DFT results

With r2SCAN, we obtain for InZnScO$_{4}$ (space group Imma, No. 74) a calculated band gap of 3.0 eV. Experiment gives unstrained TiCu3LiTe4 (P-43m) a band gap of 1.34 eV (powder, diffuse reflectance). With r2SCAN, we obtain for TiCu$_{3}$LiTe$_{4}$ (space group P$\bar{4}$3m, No. 215) (+4.5% biaxial strain parallel to (111), zero out-of-plane strain) a calculated band gap of 1.2 eV. With r2SCAN+D3(BJ)-ATM, we obtain for TiAu4 (space group I4/m) (+1.6% biaxial strain in the (110) plane) a calculated band gap of 0.0 eV. Calculations on Pt$_{4}$S$_{2}$Se$_{5}$Te (space group P3m1, No. 156) (+1% equibiaxial strain in (0001)) with HSE06+D3(BJ) (remark: doubtful: it relaxed to a cell whose proportions differ from the given one's by over 8%) yield a calculated band gap of 0.0 eV. As measured, Sr2CuO3 (Immm) has a band gap of 1.5 eV (single-chain cuprate). With HISS, we obtain for Sr2CuO3 (space group Immm) a calculated band gap of 0.0 eV. Calculations on AlGaPSb (space group P$\bar{4}$m2, No. 115) with MN15 yield a calculated band gap of 2.2 eV. With HSE06, we obtain for SnIrMnTi (space group F$\bar{4}$3m, No. 216) a calculated band gap of 1.3 eV. Calculations on TiCrC2 (space group R3m) with r2SCAN+rVV10 yield a calculated band gap of 0.0 eV. Calculations on ZnPb$_{2}$MgTe$_{4}$ (space group R3m, No. 160) with HSE06 yield a calculated band gap of 1.1 eV. Calculations on CuRuMo (space group I4mm, No. 107) (lattice fixed to that of TaRuCu) with HSE06 yield a calculated band gap of 0.0 eV. Calculations on Cd$_{3}$Zn$_{2}$SSe$_{4}$ (space group Imm2, No. 44) (+1.5% equibiaxial strain in (001)) with optB88-vdW yield a calculated band gap of 0.7 eV. Calculations on SnAg$_{2}$MgS$_{4}$ (space group I$\bar{4}$2m, No. 121) with HSE06 yield a calculated band gap of 1.6 eV. With HSE06, we obtain for PtMg$_{2}$O$_{4}$ (space group Pbam, No. 55) a calculated band gap of 3.7 eV. Calculations on BaClBr (space group P4/nmm, No. 129) with HSE06 yield a calculated band gap of 5.8 eV. Calculations on InTlSeCl$_{6}$ (space group I$\bar{4}$, No. 82) with TM yield a calculated band gap of 1.9 eV. Calculations on ZrZn$_{2}$O$_{4}$ (space group C2/m, No. 12) with HSE06 yield a calculated band gap of 4.7 eV. With r2SCAN, we obtain for Cd$_{3}$N$_{2}$ (space group P6$_{3}$/mmc, No. 194) a calculated band gap of 0.0 eV. With HISS, we obtain for TiF (space group R$\bar{3}$m, No. 166) (pressure: 1.5 GPa) a calculated band gap of 0.0 eV. With HSE06, we obtain for Pb2Zn2SeSTe2 (space group Pm) a calculated band gap of 1.6 eV. Calculations on Sc$_{4}$PSe$_{3}$ (space group Pm$\bar{3}$m, No. 221) (+1% equibiaxial strain in (111)) with HSE06 yield a calculated band gap of 0.0 eV. Calculations on In$_{4}$Co$_{6}$VMn (space group C2/m, No. 12) with GAM (remark: doubtful) yield a calculated band gap of 0.0 eV. Calculations on Ti$_{3}$C$_{2}$Ga MAX phase with HSE06 yield a calculated band gap of 0.0 eV. With HSE03+SOC, we obtain for W$_{2}$Ta (space group Cmme, No. 67) a calculated band gap of 0.0 eV. With HSEsol, we obtain for PbSn$_{4}$GeSi$_{2}$ (space group Cm, No. 8) (+3% biaxial strain parallel to (001), zero out-of-plane strain) a calculated band gap of 0.0 eV.